First-principles data

Calculations on K2V2O3F2 (C2/m) with r2SCAN yield a largest on-site spin moment of 1.750 μB.
With r2SCAN+D3(BJ), we obtain for cubic BiAlO3 (at a pressure of 8 GPa) a computed direct band gap of 2.425 eV.
With PBE, we obtain for GeO2 (Pnma) a computed direct band gap of 2.831 eV. When GeO2 (rutile, P42/mnm) is measured, the band gap is 4.68 eV (10 K, optical absorption).
With MACE-MPA-0 (machine-learned potential), we obtain for La3ScO6 (R3) a lowest zone-center optical phonon frequency (negative if imaginary) of 92.74 cm⁻¹.
Calculations on ZrSi4GeN8 (I-4) (+1.6% biaxial strain in the (001) plane, other dimensions held) with PBE yield a computed direct band gap of 2.047 eV.
With r2SCAN, we obtain for ordered Sn0.25Si0.75C (P-43m) (uniaxial [111] strain of -3.6%) a total (electronic + ionic) dielectric constant of 10.9.
With GW (G0W0@PBE), we obtain for ordered AlP0.5As0.5 (R3m) (uniaxial [0001] strain of +0.5%) a computed direct band gap of 2.958 eV.
Calculations on Hf2ZrSnO8 (Pm) with PBEsol yield a volume per atom of 11.5 A^3/atom.
With r2SCAN+rVV10, we obtain for As3Ga3N4Sb2 (P3m1) (at 2 GPa) a unit-cell edge length a of 3.125 Å, a unit-cell edge length c of 23.34 Å, a density of 6.169 g/cm3, a mean nearest-neighbour (NN) spacing of 2.157 Å, a distance from Sb to its farthest first-shell neighbor of 3.317 Å and a change in cell volume of -3.977 %.
Calculations on Al6Sb5As (Pm) (uniaxial [100] strain of -3%) with r2SCAN yield a harmonic average of the effective mass of holes over crystal directions of 0.212 m0.
Calculations on Mo6Cr7 (R-3m) with LDA yield a density of states N(E) averaged over approximately E_F ± 0.4 eV of 1.168 states/eV per atom.
Calculations on Ge2Si (I-4m2) (under biaxial strain of +1% in the (001) plane) with MACE-MPA-0 (machine-learned potential) yield an energy relative to the unstrained structure of 1.631 meV per atom and a half-trace of the in-plane stress tensor (compression negative) of 1.167 GPa.
Calculations on TiSiO4 (P-6m2) (uniaxial [1-100] strain of +3%) with rigid-ion Morse (force field) yield an energy relative to the unstrained structure of 5.515 meV per atom and a uniaxial tensile stress (negative in compression) of 3.025 GPa.
With r2SCAN, we obtain for a 2D sheet of NbWReS6 (ε_biax = +3.6% in plane) an ionization energy of 5.68 eV.
Calculations on Cd3ZnSSe3 (Pm) (under biaxial strain of +2.4% in the (001) plane) with PBE0@PBE yield a computed VBM–CBM gap of 2.02 eV.
Calculations on a 2D sheet of CdCoBr4 (ε_biax = +2% in plane) with r2SCAN yield an ionization energy of 6.99 eV.